trigonal VSn2S4Se2 [P-3m1, #164]
functional: vdW-DF2
electronic density of states near the Fermi level (within about 0.2 eV): 0.424 states/eV per atom
spin polarisation of the electronic states near the Fermi level: 83.85 %
maximum local spin moment: 1.481 Bohr magnetons

rhombohedral In2B5P3As4 [R3m, #160], at 3 GPa
functional: PET-OMat-S (machine-learned potential)
mean atomic volume: 15.7 A^3/atom

triclinic MgIn2SnAs4 [P1, #1]
functional: r²SCAN
formation energy: -0.40 eV per atom

trigonal Fe3Co3Ni4 [P3m1, #156]
functional: HSE
magnetic moment: 1.82 Bohr magnetons per atom
measured: Fe3Co3Ni4 (alloy, Fm-3m): saturation moment per atom = 1.459 μB (saturation magnetisation from 60-300 K extrapolated to 0 K)

monoclinic Na2ScBiSe2S2 [P2/m, #10], +1% biaxial strain in the (001) plane
functional: HSE
maximum distance from Se to its first-shell neighbors: 2.986 Å
strain component in the direction normal to (001): -0.722 %

tetragonal MoRu4Cu [I422, #97]
functional: HSE
computed Eg: 0.00 eV

chalcopyrite cadmium tin diarsenide [I-42d, #122], -0.75% biaxial strain in the (110) plane
functional: GGA-PBEsol
strain component in the direction normal to (110): 0.603 %

Ti [P6/mmm], +0.5% uniaxial strain along [0001]
functional: PET-OMat-S (machine-learned potential)
energy difference ΔE with respect to the unstrained lattice: 0.371 meV/atom
axial stress under uniaxial loading (tensile positive): 1.343 GPa

Ti2CoAl5 [P4/mmm]
functional: DFT-LDA
remark: doubtful
mean atomic volume: 14.1 A^3/atom

monoclinic CoPd2NiSi4 [Pm, #6], -3% biaxial strain in the (001) plane
functional: r²SCAN
remark: doubtful
energy difference ΔE with respect to the unstrained lattice: 26.81 meV/atom

trigonal CaScMn2Ge2 [P-3m1, #164], spins up-up-down
functional: GGA-PBEsol
computed Eg: 0.00 eV

CoPtAgCu [Pmm2]
functional: SevenNet-0 (machine-learned potential)
remark: without LO-TO splitting
ω_max(Γ): 206 cm-1

tetragonal CuBiS2 [I-42d, #122]
functional: r²SCAN
formation energy: -0.24 eV per atom
measured: CuBiS2 (Pnma): formation enthalpy = -138.2 kJ/mol (298 K, EMF)

tetragonal LaBi2O4Cl [P4/mmm, #123], +1% biaxial strain in the (001) plane
functional: GGA-PBEsol
hole effective mass mh* harmonically averaged over directions: 1.071 m0
median of the optical transition energies: 5.922 eV
energy difference ΔE with respect to the unstrained lattice: 2.077 meV/atom
⟨σ∥⟩ (tension positive): 2.100 GPa

trigonal Ni5Al3 [P3m1, #156], spins ferromagnetic
functional: GGA-PBEsol
mean atomic volume: 11.9 A^3/atom

La2Rh2SiGeN2 [Imma], at 2.5 GPa
functional: r²SCAN
mean atomic volume: 16.6 A^3/atom

high quartz (silicon(IV) oxide), -0.8% uniaxial strain along [0001]
functional: r²SCAN
electron effective mass m*: 0.52 m0
measured: SiO2 (amorphous): electron mass = 0.5 m_e (film, tunnelling effective mass, thermally grown thin oxide, Fowler-Nordheim tunnelling)

hexagonal WMo3Se8 [P-6m2, #187]
functional: GFN1-xTB (tight binding)
remark: doubtful: it relaxed to a cell whose proportions differ from the given one's by over 8%
electron effective mass m*: 0.98 m0

AgRuNi2C [P4/mmm]
functional: MACE-MPA-0 (machine-learned potential)
lowest optical-branch frequency at the BZ center (negative for an imaginary mode): 87.05 cm-1

LiMgLa2Ru2Si4 [C222]
functional: GGA-PBEsol
formation energy: -0.56 eV per atom

rhombohedral KSmS2 [R-3m, #166]
functional: MS-PBEl
electronic density of states near the Fermi level (within about 0.2 eV): 1.030 states/eV per atom
mean carrier speed at the Fermi energy: 0.584 10⁵ m/s
spin polarisation of the electronic states near the Fermi level: 100 %
maximum local spin moment: 5.079 Bohr magnetons

ZnS [P63mc], +1.5% uniaxial strain along [1-100]
functional: PET-MAD-S 1.6 (machine-learned potential)
energy difference ΔE with respect to the unstrained lattice: 1.271 meV/atom
axial stress under uniaxial loading (tensile positive): 1.441 GPa

orthorhombic AuSn2Te3 [Immm, #71]
functional: HSE
remark: doubtful: it includes the strain energy of another functional's geometry
formation energy: -0.15 eV per atom

rhombohedral Ba2AuO2Br [R-3m, #166]
functional: GGA-PBEsol
formation energy: -2.01 eV per atom

Cs2PdO2 [Immm], on the lattice of Rb2PdO2
functional: r²SCAN
incompressibility: 103 GPa

rhombohedral InGaAl5P7 [R3m, #160], +2% biaxial strain in the (0001) plane
functional: revPBE0
mean atomic volume: 22.1 A^3/atom

tetragonal Cr2Ir3 [I4/mmm, #139]
functional: SevenNet-l3i5 (machine-learned potential)
mean atomic volume: 13.5 A^3/atom

cubic BaCa3O4 [Pm-3m, #221]
functional: SevenNet-l3i5 (machine-learned potential)
G_Hill: 54.02 GPa
aggregate Young's modulus Y (VRH): 135.4 GPa
elastic constant C11: 169.2 GPa
elastic constant C12: 52.69 GPa
elastic constant C44: 51.37 GPa
ν_VRH: 0.253

orthorhombic Lu2FeAs2 [Cmc2_1, #36]
functional: GGA-PBE
maximum local spin moment: 1.670 Bohr magnetons

monoclinic SrCaMg4O6 [C2/m, #12], +0.5% biaxial strain in the (001) plane
functional: DD-RSH-CAM
computed Eg: 6.52 eV

tetragonal RhPdNi2Ge2 [P4mm, #99], -0.75% uniaxial strain along [100]
functional: r²SCAN
c-axis length: 6.250 Å
D_calc: 9.923 g/cc
average nearest-neighbor distance ⟨dNN⟩: 2.389 Å
shortest Ge–X distance (X in the first shell): 2.360 Å
maximum distance from Ge to its first-shell neighbors: 2.604 Å
average lateral strain: 0.303 %

Ag3LaGa2O6 [C2/m], +2% uniaxial strain along [100]
functional: r²SCAN
hole effective mass mh* harmonically averaged over directions: 1.365 m0
energy difference ΔE with respect to the unstrained lattice: 2.538 meV/atom
axial stress under uniaxial loading (tensile positive): 2.906 GPa